Simulation summary

At the a Pourbaix diagram (r2SCAN, with tabulated energies of ions and oxides) level, PdSeTe (space group P3m1, #156) shows a fraction of non-O, non-H atoms dissolved or released as gas at pH 1 and 0.8 V of 67 %, a volume of O-bearing solid corrosion products normalized to the volume of material consumed (pH 1, 0.8 V) of 0.4 and a ΔG_pbx (pH 1, 0.8 V) of 0.38 eV/atom.